Simulation summary

vdW-DF-cx predicts that the (100) surface of IrO2 [P42/mnm] (11.2 Å film) (remark: doubtful: it includes the strain energy of another functional's geometry) has a γ_surf of 2.42 J m⁻².
TPSS gives Sr2CoNiO5 [P4/mmm] a DOS near EF (about ±0.4 eV) of 0.620 states/eV per atom, a spin polarisation in the vicinity of the Fermi level of -74.81 % and a largest local magnetic moment (spin contribution) of 2.276 μB.
PBEsol gives the Ti_Nb defect in WC-type NbN [P6̄m2, no. 187] (substitution level 1/18) a lattice parameter a of 2.930 Å, a cell parameter along the c axis of 2.846 Å, a mean distance between the dopant and its 6 nearest neighbours of 2.202 Å and a change in cell volume per atom of -0.627 %.
PBE+D3 predicts that the v_Mg⁰ defect (site 1 of 3) in orthorhombic Mg₃PAs [Pmm2, no. 25] (supercell size: 30 atoms, reference: pure elements) (remark: doubtful: it includes the strain energy of another functional's geometry) has an energy of formation of 2.42 eV.
LDA gives a two-dimensional crystal of monoclinic Sb₄SeSTe₄ [Pm, no. 6] (1L) (remark: doubtful) an electron affinity χ of 4.53 eV.
PBEsol gives the Se_P defect (next to 6 Os and 3 Zr) in trigonal zirconium osmium phosphide (ZrOsP) [P31m, no. 157] (substitution level 1/9) a substitution energy E_sub of 1.84 eV.
PBE gives tetragonal TaPb₂SiGe₄ [P4̄2m, no. 111] a density of 6.753 g/cm³, a mean nearest-neighbour (NN) spacing of 2.543 Å, a lattice parameter a of 6.153 Å, a cell parameter along the c axis of 5.936 Å, an average nearest-neighbor distance around Pb (CN = 4) of 2.787 Å and an average nearest-neighbor distance around Ta (CN = 4) of 2.552 Å.
PBEsol predicts that cubic Hg₄SeS₃ [P4̄3m, no. 215] has a Γ-point frequency of the computational cell's topmost phonon branch of 260.7 cm⁻¹ and a ΔH_mix relative to HgS (F4̄3m) and HgSe (F4̄3m) of 3.920 meV atom⁻¹.
PBE gives a (100) slab of tetragonal indium silver telluride (InAgTe₂) [P4̄2₁m, no. 113] (11.0 Å thick film) a VBM depth below vacuum of 5.09 eV.
LDA predicts that rock-salt NbC [Fm3̄m, no. 225] has a DOS near EF (about ±0.4 eV) of 0.347 states/eV per atom.
PBE predicts that B replacing Cu (site 3 of 3) in CuO [P63mc, hexagonal] (1 in 18) has a lattice parameter a of 3.139 Å, a cell parameter along the c axis of 15.69 Å, a mean distance between the dopant and its 4 nearest neighbours of 1.498 Å and a change in cell volume per atom of -3.650 %.
PBEsol predicts that hexagonal intermetallic MoPb₂ (0001) [P6₂22, no. 180] (10.1 Å thick film) has a WF of 3.77 eV.
PW91 predicts that rock-salt HfN has a DOS near EF (about ±0.2 eV) of 0.310 states/eV per atom and an average electron speed at the Fermi level of 10.72 10⁵ m/s.
LDA gives trigonal WSSe [P3̄m1, no. 164] an electron effective mass m* of 0.53 m_0.
WC gives N substituting for O (next to 2 Mg and 3 Zn) in MgZnO2 [Amm2] (under -0.5% of biaxial strain in the (10-10) plane, 1 in 16) (remark: doubtful) a M_tot per cell of 0.279 μB and a largest local magnetic moment (spin contribution) of 0.090 μB.
r2SCAN+D3(BJ) gives trigonal intermetallic BaGa₂Au₃ [P3̄m1, no. 164] (remark: doubtful: it includes the strain energy of another functional's geometry) a formation energy per atom of -0.50 eV per atom.
PBE predicts that tetragonal Cd₂TeSe [P4̄m2, no. 115] has an elastic Debye temperature θD of 166.3 K.
r2SCAN predicts that trigonal gadolinium scandium oxide (GdScO₃) [P3̄m1, no. 164] has a net magnetization of 1.40 Bohr magnetons per atom.
PBE predicts that GaSb-I (remark: doubtful) has an isotropic aggregate VP of 3.661 km s⁻¹, a transverse elastic wave velocity in the polycrystal of 1.874 km s⁻¹ and an elastic Debye temperature θD of 201.2 K. Experimentally, it has a longitudinal speed of sound of 4.26 km/s (298 K), a transverse speed of sound of 2.52 km/s and a Debye temperature of 265 K.
LAK gives NaCl-type CdS (001) (8.1 Å thick film) an electron affinity χ of 4.60 eV. Experiment gives CdS (P63mc) an electron affinity of 4.5 eV (n-type).
Buckingham (force field) gives brookite TiO₂ [Pbca, no. 61] a volume of 10.6 Å^3/atom. Measurements on it find a volume of 10.72 Å³/atom (diffraction).
r2SCAN gives wurtzite HgS (101̄0) [P6₃mc, no. 186] (14.4 Å thick film) a mean nearest-neighbour (NN) spacing of 2.517 Å, a geometric slab thickness excluding atomic radii of 12.57 Å and a shortest interatomic distance of 2.437 Å.
PBEsol predicts that hcp Tc (101̄0) (4.7 Å thick film) has a WF of 4.61 eV. When Tc (P63/mmc) is measured, the work function is 4.88 eV (polycrystal).
PBE gives trigonal Rb₄WSeO₆ [P3, no. 143] (remark: doubtful) a hole effective mass mh* harmonically averaged over directions of 1.751 m_0.